DFT results

According to HSE06, Cu2NiSiO4 (space group P2/m) (uniaxial [001] strain of +0.8%) has a largest spin moment on one atom of 1.710 μB, an energy relative to the unstrained cell of 0.557 meV/atom and a uniaxial stress, positive in tension of 2.235 GPa.

At the HSE06 level, Au2CrInO4 (space group C2/m) (remark: not the ground state) shows a largest spin moment on one atom of 2.909 μB.

According to rVV10, CoC2N2S2 (space group C2/m) (at 1 GPa) has a largest spin moment on one atom of 0.780 μB. When CoC2N2S2 (C2/m) at ambient pressure is measured, the ordered moment is 3.02 μB (for Co, 1.5 K, neutron powder diffraction).

At the HSE06 level, Nd2AuZnSi2 (space group P-6m2) (P = 6 GPa) (remark: doubtful: the run may have ended in a false, metastable or unconverged electronic or spin state) shows a largest spin moment on one atom of 3.498 μB.